DFT results

[DFT-PBE] In3Ga3SeS2Te3, sheet (remark: doubtful): electron affinity = 4.43 eV
[revTPSS] Pb2SnSe3(11-20) surface [P-3m1], slab thickness = 8.6 Å (remark: doubtful: it includes the strain energy of another functional's geometry): surface energy = 0.31 J/m2
[DFT-PBE] Si3Ge3N8 [R-3m]: mean electron mass = 0.33 m_e
[DFT-PBE] cubic BAs [F-43m], (110) surface, 5.1 Å film: work function = 5.49 eV
[DFT-PBE] TiSiC2 [P3m1], As substituting for C (site 4 of 6), 1 in 18 (remark: doubtful: the moment doesn't fit the electron count, so bands are partly filled on this k-mesh): computed widest gap near the Fermi level = 0.658 eV, computed gap between filled and empty levels = 0.000 eV
[DFT-r2SCAN] PbCl2-type ytterbium dihydride(1 1 0) surface, slab thickness = 8.9 Å (remark: 4f levels left out): computed smallest direct gap = 3.492 eV
[HSEsol] GaAlBAs3 [P3m1], Al_Ga⁰ center, 24-atom supercell: computed widest gap near the Fermi level = 1.075 eV, computed gap between filled and empty levels = 1.075 eV
[PBE0@PBE] diamond cubic Si [Fd-3m], (111) surface, 6.3 Å film, hydrogen-capped: electron affinity = 2.88 eV
[DFT-r2SCAN] CoNiCu(1 1 0) surface [Imm2], slab thickness = 10.1 Å: computed band gap = 0.00 eV
[rSCAN] NiSO [R3m], free-standing 2D crystal, 1 monolayer (remark: doubtful): ionization energy = 5.91 eV
[DFT-PBEsol] L11 NiCu(11-20) surface, slab thickness = 7.4 Å: net moment = 0.19 μB/atom
[DFT-PBEsol] tungsten diarsenide [C2/m]: lattice constant a = 9.070 Å, lattice constant b = 3.303 Å, lattice constant c = 7.672 Å, density = 11.04 g/cm³, mean distance to the nearest neighbour = 2.540 Å, β of the conventional cell = 119.2 °; vs experimental value: a = 9.085, b = 3.318, c = 7.69 Å (powder, X-ray diffraction, on the paper's own axes)